Calculated properties

With r2SCAN meta-GGA, we obtain for a (010) film of CrMnAs2 (about 12 Å thick (on the ordered crystal's own axes), with V for the outermost Cr) (remark: doubtful) a work function of 3.92 eV.
With LAK, we obtain for a neutral Sb vacancy (site 1 of 3) in BiSb7 [R3m] (32-atom cell) a calculated gap between filled and empty levels of 0.000 eV.
With PBE+SOC, we obtain for rhombohedral ScLiTeSe [No. 160] a calculated band gap of 0.69 eV.
With r2SCAN meta-GGA, we obtain for arsenic at the germanium position (site 4 of 5) in orthorhombic ordered Sn₀.₃₇₅Ge₀.₆₂₅ [No. 26] (10% As) a density of states within about 0.4 eV of the Fermi level of 0.157 states/eV per atom.
Calculations on sodium at the potassium position in orthorhombic K₂SbNbO₆ [No. 25] (1 in 8) with HSE06 hybrid DFT yield a calculated widest gap near the Fermi level of 2.423 eV and a calculated gap between filled and empty levels of 2.423 eV.
As measured, bulk C (diamond, Fd-3m) has a smallest direct gap of 7.12 eV (onset of direct absorption, natural diamond, optical absorption). Calculations on the (101̄0) facet of hexagonal diamond (C) (6.5 Å film, hydrogen-capped) with HSEsol yield a calculated smallest direct gap of 3.111 eV.
With GGA-PBEsol, we obtain for the (112̄0) facet of trigonal LuY₂LaO₆ [No. 156] (5.5 Å film) an electron affinity of 1.44 eV.
With DFT-LDA, we obtain for the (100) facet of orthorhombic LuLaO₃ [No. 62] (11.8 Å film) an ionization potential of 5.63 eV.
With PBE0@PBE, we obtain for triclinic InBiI₂Br₄ [No. 1] a calculated smallest direct gap of 3.652 eV.
As measured, Pd (Fm-3m) has a plasma energy of 6.5 eV (crystalline, Drude range up to 0.16 eV, damping 0.16 eV, optical). With r2SCAN meta-GGA, we obtain for Pd [Fm-3m] a Drude plasma energy (mean over directions) of 7.281 eV and a resistivity times mean free path, ρλ (mean over directions) of 4.468 10⁻¹⁶ Ω m².
Experiment gives Au5Eu (P6/mmm) a band gap of 0 eV (metallic, no gap). Calculations on hexagonal Au₅Eu [No. 191] with GGA-PBE yield a calculated band gap of 0.00 eV.
With GGA-PBEsol, we obtain for the (112̄0) facet of trigonal Mn₂SrP₂ [No. 164] (7.5 Å film) a mean distance to the nearest neighbour of 2.380 Å, a distance between the film's outermost nuclei of 6.048 Å and a shortest distance between two atoms of 2.233 Å.